{"compound": "ZnTe", "space_group": "P6_422", "system": "Pb substitutional on Zn, substituted fraction x = 1/12", "observed": "undoped ZnTe (F-43m): band gap 2.39 eV (2 K)", "method": "optB88-vdW", "calculated largest Eg near the Fermi energy [eV]": 0.286, "calculated occupied-unoccupied gap [eV]": 0.286}
{"compound": "tetragonal TiSrO3", "observed": "band gap 3.22 eV (perovskite, single crystal, 8 K, photoluminescence)", "method": "DD-r2SCANH", "calculated largest Eg near the Fermi energy [eV]": 3.873, "calculated occupied-unoccupied gap [eV]": 3.873}
{"compound": "CdAg2SiS4", "space_group": "Pmn2_1", "system": "Te substitutional on S (site 1 of 3), 6.25% Te doping", "observed": "undoped CdAg2SiS4 (Pmn21): band gap 2.56 eV (powder, diffuse reflectance)", "method": "B3LYP", "calculated largest Eg near the Fermi energy [eV]": 1.972, "calculated occupied-unoccupied gap [eV]": 1.972}
{"compound": "Hf3S4Se2", "system": "2D sheet", "method": "HISS", "calculated largest Eg near the Fermi energy [eV]": 2.246, "calculated occupied-unoccupied gap [eV]": 2.246}
{"compound": "antifluorite Mg2Ge", "space_group": "Fm-3m", "system": "Al substitutional on Mg, substituted fraction x = 1/32", "observed": "undoped Mg2Ge (cubic, Fm-3m): band gap 0.55 eV", "method": "r2SCAN", "calculated largest Eg near the Fermi energy [eV]": 0.428, "calculated occupied-unoccupied gap [eV]": 0.000}
{"compound": "ordered In0.875Ga0.125Te0.375Se0.625", "space_group": "P3m1", "system": "neutral Se monovacancy (site 2 of 5), cell size N_atoms = 48", "method": "HSE06+D3(BJ)", "calculated largest Eg near the Fermi energy [eV]": 0.707, "calculated occupied-unoccupied gap [eV]": 0.707}
{"compound": "In3Sc4N7", "space_group": "R3", "system": "Lu substitutional on Sc (site 1 of 2), 6.25% Lu doping", "method": "HSE06", "calculated largest Eg near the Fermi energy [eV]": 3.012, "calculated occupied-unoccupied gap [eV]": 3.012}
{"compound": "ordered BaZr0.5Ti0.5N2", "space_group": "P4mm", "system": "neutral Zr on the Ba site (14-fold site), cell size N_atoms = 32", "method": "HSE06", "calculated largest Eg near the Fermi energy [eV]": 1.676, "calculated occupied-unoccupied gap [eV]": 0.000}
{"compound": "ordered GeS0.375Se0.125Te0.5", "space_group": "P1", "system": "neutral F interstitial, cell size N_atoms = 32", "method": "r2SCAN", "calculated largest Eg near the Fermi energy [eV]": 0.555, "calculated occupied-unoccupied gap [eV]": 0.000}
{"compound": "vacancy-ordered double perovskite TiRb2Br6", "method": "DD-RSH-CAM", "calculated largest Eg near the Fermi energy [eV]": 4.177, "calculated occupied-unoccupied gap [eV]": 4.177}
{"compound": "ordered GaAs0.8Sb0.2", "space_group": "I-4", "system": "Cd substitutional on Ga (next to 4 As), substituted fraction x = 1/20", "method": "PBEsol", "calculated largest Eg near the Fermi energy [eV]": 0.263, "calculated occupied-unoccupied gap [eV]": 0.000}
{"compound": "AlAuTi", "space_group": "F-43m", "system": "Pb substitutional on Al, substituted fraction x = 1/8", "method": "TASK", "calculated largest Eg near the Fermi energy [eV]": 0.940, "calculated occupied-unoccupied gap [eV]": 0.000}
{"compound": "Sn2Hf3S5Se5", "space_group": "P3m1", "method": "LC-ωPBE", "calculated largest Eg near the Fermi energy [eV]": 5.388, "calculated occupied-unoccupied gap [eV]": 5.388}
{"compound": "Cd3S2Te", "space_group": "Fdd2", "system": "I substitutional on S (site 3 of 3), substituted fraction x = 1/8", "method": "mBEEF", "calculated largest Eg near the Fermi energy [eV]": 1.211, "calculated occupied-unoccupied gap [eV]": 0.000}
{"compound": "ordered ZnSe0.5Te0.5", "space_group": "Pmm2", "system": "neutral Se monovacancy (site 2 of 2), cell size N_atoms = 24", "observed": "undoped ZnSe0.5Te0.5 (alloy, F-43m): band gap 2.3 eV", "method": "RS-DDH", "calculated largest Eg near the Fermi energy [eV]": 1.667, "calculated occupied-unoccupied gap [eV]": 1.667}
{"compound": "CoCu2SiO5", "space_group": "C2/m", "system": "Fe substitutional on Co, substituted fraction x = 1/4", "method": "HSE06", "remark": "doubtful: the run may have ended in a false, metastable or unconverged electronic or spin state", "calculated largest Eg near the Fermi energy [eV]": 1.554, "calculated occupied-unoccupied gap [eV]": 1.331, "net spin magnetic moment per cell [μ_B]": 13}